FeCoB2 (P21/m) was studied in PET-OMat-S (machine-learned potential) (remark: without LO-TO splitting), where its maximum zone-center phonon frequency (no LO-TO splitting) equals 693 1/cm.

Within vdW-DF-C09, D88 Zr5Si3 is found to have an E_form of -0.88 eV per atom. In the lab, it shows a formation enthalpy of -614.2 kJ/mol (hexagonal).

R8 silicon (+1% [0001] uniaxial strain) was studied in PBE, where its lattice parameter a equals 9.443 Å, its unit-cell parameter c equals 5.720 Å, its D_calc equals 2.534 g/cm^3, its mean NN distance equals 2.369 Å, its minimum first-shell coordination distance d_min of Si equals 2.364 Å and its longest Si–X distance (X = first-shell neighbor) equals 2.427 Å. Experiment gives unstrained Si (diamond type, Fd-3m) a density of 2.33 g/cm³.

RuGe2 (Cmce) (+1% isotropic strain within the (001) plane) was studied in PET-MAD-S 1.6 (machine-learned potential), where its energy difference ΔE with respect to the unstrained lattice equals 1.598 meV atom⁻¹ and its average in-plane stress (tensile positive) equals 1.614 GPa.

fluorite-type cobalt disilicide (+2% [111] uniaxial strain) was studied in r2SCAN, where its V/N equals 12.6 Å³ per atom. As measured, unstrained CoSi2 (Fm-3m) has a volume of 12.87 Å³/atom (diffraction).

Within PBE, a 2D sheet of germanium monosulfide (ε_biax = -0.5% in plane) is found to have a mean NN distance of 2.425 Å, a z_max − z_min of the atomic positions of 2.567 Å, a minimum first-shell coordination distance d_min of S of 2.425 Å and a longest S–X distance (X = first-shell neighbor) of 2.464 Å.

Ge2ZrTiO6 (Fm-3m) was studied in BLYP, where its electron effective mass m* equals 0.30 mₑ.

α-quartz SiO2 (P3221) (-1% uniaxial strain along [11-20]) was studied in PBEsol, where its energy difference ΔE with respect to the unstrained lattice equals 0.417 meV atom⁻¹ and its σ_uniaxial (tensile > 0) equals -0.683 GPa.